| Compound | Symmetry | System | measured | Method | Remark | Result |
|---|---|---|---|---|---|---|
| KAgC2 | P4/mmm, #123 | (110) in-plane biaxial strain of -0.75% | - | rMS-RPBEl | - | calculated smallest direct gap 2.788 eV |
| CsK2TlCl4 | P2/m | - | - | LDA | - | volume 31 Å³/atom |
| LiSnN | P63mc, #186 | - | - | r2SCAN | - | calculated band gap 1.2 eV |
| K2ZrTeO6 | Fm-3m, #225 | - | - | r2SCAN+D3(BJ) | - | calculated smallest direct gap 3.175 eV |
| CoSiP2 | C2, #5 | - | - | HSE06 | - | volume 16 Å³/atom |
| H3SBr | R3m, #160 | -3% axial strain in the [1-100] direction | - | rVV10 | doubtful: it relaxed to a cell whose proportions differ from the given one's by over 8% | volume 15 Å³/atom |
| Ga2Al3PSb4 | R3m, #160 | - | - | optB88-vdW | doubtful: the gap is so narrow that the bands may be crossed or inverted | calculated band gap 0.1 eV |
| FrPdH | Cmcm, #63 | - | - | r2SCAN | without LO-TO splitting | top optical phonon 1484 cm-1 |
| CsICl2 | P63/mmc, #194 | keeping the RbICl2 lattice | - | HSE06 | - | calculated band gap 3.5 eV |
| Li2O | Fm-3m, #225 | +1.5% axial strain in the [001] direction | unstrained Li2O (antifluorite, Fm-3m): highest zone-centre phonon = 520 cm⁻¹ (powder, Raman spectroscopy) | BLYP | without LO-TO splitting | top optical phonon 513 cm-1 |
| SrInBi | P3m1, #156 | - | - | PBEsol | - | volume 34 Å³/atom |
| CsRbPdCl4 | Pmmm, #47 | - | - | PBEsol | without LO-TO splitting | top optical phonon 331 cm-1 |